First-principles data

1. CsSnSbBr6 in P312: PBEsol+D3(BJ) average high-frequency dielectric constant 3.710, directionally averaged long-wavelength refractive index 1.926
2. scheelite lutetium niobate in I41/a, No. 88, ε_biax = -0.5% in the (001) plane: r2SCAN+D3(BJ)-ATM average high-frequency dielectric constant 4.601, directionally averaged long-wavelength refractive index 2.145, extraordinary minus ordinary refractive index -0.073
3. spinel ZnGa2O4 in Fd-3m: r2SCAN+D4 average high-frequency dielectric constant 3.829, directionally averaged long-wavelength refractive index 1.957, extraordinary minus ordinary refractive index 0.000 [experimental value: electronic permittivity = 3.78 (single crystal, infrared ellipsometry), refractive index = 2.074 (spinel, single crystal, at 300 nm, ellipsometry)]
4. cubic HfCdF6 in Fm-3m, No. 225, under 16 GPa: DFT-LDA average high-frequency dielectric constant 2.165, directionally averaged long-wavelength refractive index 1.471, extraordinary minus ordinary refractive index 0.000
5. CsRbBr2 in P-3m1, 2 + 2 superlattice: GGA-PBEsol average high-frequency dielectric constant 2.648, directionally averaged long-wavelength refractive index 1.627, extraordinary minus ordinary refractive index 0.040
6. cubic Ra2NaO6I in Fm-3m, No. 225: DFT-LDA average high-frequency dielectric constant 3.660, directionally averaged long-wavelength refractive index 1.913, extraordinary minus ordinary refractive index 0.000
7. rhombohedral Ga3B2P5 in R3m, No. 160: AK13 (remark: doubtful) average high-frequency dielectric constant 8.761, directionally averaged long-wavelength refractive index 2.960
8. InAlSe2 in P-1: r2SCAN meta-GGA average high-frequency dielectric constant 7.670, directionally averaged long-wavelength refractive index 2.769
9. Zn6HgS6Se in R3m: GGA-PBEsol (remark: doubtful) average high-frequency dielectric constant 6.915, directionally averaged long-wavelength refractive index 2.630
10. orthorhombic Na3HF2 in Immm, No. 71, ε_[001] = -0.8%, uniaxial: HLE16 average high-frequency dielectric constant 1.833, directionally averaged long-wavelength refractive index 1.354
11. monoclinic sodium antimonite in C2/c, No. 15: GGA-PBEsol (remark: doubtful) average high-frequency dielectric constant 4.662, directionally averaged long-wavelength refractive index 2.159
12. tetragonal AlGaIn2P4 in I-4, No. 82: r2SCAN+D4 average high-frequency dielectric constant 8.897, directionally averaged long-wavelength refractive index 2.983
13. tetragonal Zn4S3Se in P-4m2, No. 115: AM05 average high-frequency dielectric constant 6.261, directionally averaged long-wavelength refractive index 2.502, extraordinary minus ordinary refractive index -0.007
14. CdHOBr in P63mc: PBEsol+D3(BJ) average high-frequency dielectric constant 4.252, directionally averaged long-wavelength refractive index 2.062, extraordinary minus ordinary refractive index -0.114
15. tetragonal Al2PBi in I-42d, No. 122: GGA-PBEsol (remark: doubtful) average high-frequency dielectric constant 12.66, directionally averaged long-wavelength refractive index 3.559
16. monoclinic CaSr2Ba2O5 in Cm, No. 8: GGA-PBEsol average high-frequency dielectric constant 4.094, directionally averaged long-wavelength refractive index 2.023